Within MACE-MPA-0 (machine-learned potential), ordered Ta0.5Nb0.5O2 (P2_1/c, No. 14) (-0.5% biaxial strain parallel to (010)) is found to have an elastic strain energy of 0.409 meV/atom and an average in-plane stress (tensile positive) of -1.095 GPa.
greenockite (CdS) (-0.8% biaxial strain parallel to (0001)) was studied in LDA (remark: without LO-TO splitting), where its top zone-centre optical mode equals 306 1/cm. In the lab, CdS (F-43m) shows a highest zone-centre phonon of 246 cm⁻¹ (film, 4.1 nm, 100 K, in situ resonant Raman).
Within LDA, a 2D slab of GaS (remark: doubtful) is found to have an orientationally averaged effective hole mass (harmonic average) of 2.666 m_0.
CsCl-type PbSe was studied in rev-vdW-DF2 (remark: doubtful), where its density of states within about 0.4 eV of the Fermi energy equals 0.380 states/eV per atom.